Crystal	Symmetry	Functional	Calculated band-gap energy [eV]	observed
In2PtTe5	R-3m	HSE06+D3	0.00	-
NbCuBaS4	I-4	HSE06 hybrid DFT	2.66	-
NbRuO5	P-1	HSE06+D3	2.00	-
ScFe3O6	Ia-3	r²SCAN+U	2.32	-
TiBeLi2O4	I-4	r2SCAN meta-GGA	5.41	-
Fe2P3O10Cl	Pc	r2SCAN meta-GGA	2.31	-
olivine-type Ca2SiS4	-	r²SCANh	4.22	-
CrSi	Cmcm	r2SCAN meta-GGA	0.00	CrSi (P213): band gap 0 eV (metallic, no gap)
Nb2Zr3Ge3	P6_3/mcm	r2SCAN meta-GGA	0.00	-
CoBaF4	Cmc2_1	r²SCAN+U	3.96	-
Si2O3F2	R-3m	HSE06 hybrid DFT	7.74	-
ZrSeF2	P-1	r²SCAN+rVV10	0.60	-
Re4La2BaO12	Amm2	HSE06 hybrid DFT	2.28	-
1T-Sc2CCl2	-	HSE06 hybrid DFT	1.63	-
chrysoberyl (Al2BeO4)	-	r2SCAN meta-GGA	7.35	band gap 9.0 eV (chrysoberyl, single crystal)
CuPtFeCr	P-1	r2SCAN meta-GGA	0.00	-
MoVF8	P2_1	HSE06+D3	2.55	-
La3Th3PaO13	R3m	HSE06 hybrid DFT	4.33	-
Mo2SbO6	P4_2/mnm	r²SCAN+U	1.23	-
GeTaWS7	Pmc2_1	r²SCAN+rVV10	0.00	-
TiMo3B8	P21/m	r2SCAN meta-GGA	0.00	-
ZrPdB	P-3m1	r2SCAN meta-GGA	0.00	-
Sc4C3	I-43d	r²SCAN+rVV10	0.54	-
Nb2Ni3Pb3Li4O16	C2/m	r²SCAN+U	1.69	-
Sn5Fe3La2	P4/mnc	r2SCAN meta-GGA	0.00	-
K2AgCuF6	P21/c	r²SCAN+U+rVV10	0.64	-
Mo2WBe3N6	P3m1	HSE06 hybrid DFT	1.62	-
Ta3FeN6	P-1	r2SCAN meta-GGA	0.34	-
Sc2Ge2Te5	P-3m1	r²SCAN+rVV10	0.00	-
AgF2	I2_12_12_1	HSE06 hybrid DFT	2.56	AgF2 (alpha-AgF2, Pbca): band gap 2.2 eV (ceramic, spectroscopic ellipsometry)
MnC6O2N10H8	Aea2	r²SCAN+rVV10	2.44	-
Sc2SrSiO6	Cmc2_1	r2SCAN meta-GGA	4.90	-